First-principles data

According to PBEsol, GaInP2/Ga4PAs3 (cation first, ε = +0.9% in Ga4PAs3) has a barrier strain magnitude of 0.0541 %.
At the VASP (PBEsol) level, zinc-doped InAs with a dopant concentration of 10^16.1 cm⁻³, annealed at 400 °C after growth at 750 °C, an anion share of 0.75 and a hydrogen partial pressure of 10^−1 bar shows a log10 of the hole concentration in cm⁻³ of 18.21, an acceptor level above the valence band maximum of 0.0153 eV, a log10 of the solubility limit in cm⁻³ of 20.70 and a dopant supersaturation of -1.32 eV.
At the learned potential, on a structure that it relaxed and DFT didn't level, the (31-2) face of Cu5Ni2Zn4 (space group C2/m) shows a H adsorption energy from a machine-learned potential (geometry optimized with that potential, not DFT) of -0.45 eV, an E_ads of CH3 (MLIP energy and geometry, no DFT relaxation) of 0.73 eV and a H adsorption energy minus CH3 adsorption energy from a machine-learned potential (geometry optimised with that potential, not DFT) of -1.18 eV.
In experiments on CoTaTe2 (P21/c), the volume is 22.21 Å³/atom (298 K, diffraction). At the LDA level, CoTaTe2 (space group P21/c) (compare: structure) shows a volume in the local-density approximation of 21.05 Å^3/atom, an energy of formation ΔEf (DFT-LDA) of -0.365 eV/atom and a highest LDA on-site magnetic moment of 0.00 Bohr magnetons.
According to HSE06+D3, Li2PbO3 (space group C2/c) has a computed direct band gap of 2.79 eV, a mass density of 7.37 g/cc and an energy relative to competing phases of -42 meV per atom.
In experiments on CrO5Pb2 (C2/m), the volume is 16.27 Å³/atom (293 K, diffraction). According to r²SCAN+rVV10, phoenicochroite (CrO5Pb2) has a volume of 15.7 Å^3/atom.
According to r2SCAN, Al6LaNdTh (space group P-6m2) has a formation energy of -0.51 eV/atom.
According to PBEsol, a 1.15-micrometre layer of Al3InP4 containing 1 × 10¹⁵ dopant atoms per cubic centimetre has a mixing energy relative to the binary end members of 8.6 meV per atom.
At the r2SCAN level, LaSe3Y (space group Pnma) shows a formation energy of -2.28 eV/atom.
According to Quantum ESPRESSO (PBE, charged gate), H|Si2|CH3 at −2.5% strain with 12×10¹² holes per cm² has a VG of -0.898 V and a SiO₂-equivalent thickness of the total gate capacitance of 1.71 nm.
At the HSE06 level, AlCuSe4Si (space group I-4) shows a computed band-gap energy of 3.10 eV.
At the VASP (PBEsol, Makov-Payne) level, the tin defect in Al31Ga16B1N48 shows a depth of the (+/−) level of -0.206 eV, a U_eff of 0.510 eV and an E_opt of 0.768 eV.